First-principles data

| crystal | space group | system | functional | result | expt. |
|---|---|---|---|---|---|
| Al2PAs | R3m | +3% uniaxial strain along [0001] | DFT-PBEsol | computed direct gap Eg,dir 2.021 eV | - |
| α-chromic oxide | - | under biaxial strain of -3% in the (0001) plane | DFT-PBE | magnetic moment 0.00 μ_B/atom | - |
| InGa2N3 | P3m1 | - | PW91 | computed direct gap Eg,dir 0.420 eV | - |
| CuAl2 | I4/mmm | +1.2% biaxial strain in the (001) plane | MACE-MPA-0 (machine-learned potential) | volume per atom 14.8 Å3/atom | unstrained CuAl2 (I4/mcm): volume = 14.96 Å³/atom (diffraction) |